Simulation summary

Q: What does HSE06@PBE give for wurtzite ZnS(11-20) (P6_3mc) (7.6-Å-thick slab)?
A: The conduction band minimum below the vacuum level is 3.1 eV.
Measurements on ZnS (cubic, F-43m) find an electron affinity of 3.9 eV (298 K).

Task: estimate the DFT (PBEsol) result for the (10-10) surface of NiAs-type CrTe (P63/mmc) (3.5 Å film).
Answer: mean nearest-neighbor separation 2.748 angstrom, slab thickness d between the centres of the outermost atoms 2.273 angstrom and shortest interatomic distance 2.748 angstrom

Q: What does DFT (PBE) give for thortveitite-type In2Ge2O7(1 1 0) (5.2-Å-thick slab) (remark: doubtful: it includes the strain energy of another functional's geometry)?
A: The specific surface energy is 0.9 J m-2.

Q: What does DFT (PBE) give for B31 NiSi(1 0 0) (10.2-Å-thick slab) (remark: doubtful: it includes the strain energy of another functional's geometry)?
A: The specific surface energy is 2.2 J m-2.

Q: What does DFT-LDA give for tetragonal InTe(1 0 1) (I4/mcm) (8.3-Å-thick slab) (remark: doubtful: it includes the strain energy of another functional's geometry)?
A: The specific surface energy is 0.5 J m-2.

Task: estimate the DFT (PBEsol) result for Au substituting for Pt in PtNiCu6 (P4/mmm) (1 in 4).
Answer: substitution energy 0.2 eV

Q: What does HSE06@PBE give for a 2D sheet of 2H-SnS2 (2 layers thick)?
A: The conduction band minimum below the vacuum level is 5.0 eV.
In experiments on SnS2 (P-3m1), the electron affinity is 4.2 eV.

Task: estimate the LDA (VWN) result for a 2D sheet of romarchite (SnO) (4 layers thick).
Answer: theoretical electronic band gap 0.3 eV
When SnO (P4/nmm) is measured, the optical gap is 4.2 eV (nanostructure, 1 layer, electron energy-loss onset).

Q: What does DFT (PBEsol) give for the (0 0 1) surface of tantalum titanium carbide (Ta2TiC3) (Immm) (14.0-Å-thick slab)?
A: The vacuum work function is 4.1 eV.

Q: What does DFT (PBE) give for scandium indium nitride (ScInN2) (C2/m)?
A: The ΔEf is -0.8 eV atom⁻¹.

Task: estimate the PBE0@PBE result for the (010) surface of YTaO4 (P2/c) (10.7 Å film).
Answer: theoretical minimum vertical band gap 7.039 eV
In the lab, bulk YTaO4 (C2/c) shows an optical gap of 5.0 eV (single crystal, absorption edge from Tauc plots of polarized transmittance).

Q: What does r2SCAN meta-GGA give for a neutral molybdenum monovacancy (site 1 of 2) in W-Mo compound W2Mo3 (C2/m) (supercell size: 25 atoms, chemical potential limit: W-rich) (remark: doubtful: it includes the strain energy of another functional's geometry)?
A: The ΔEf is 3.2 eV.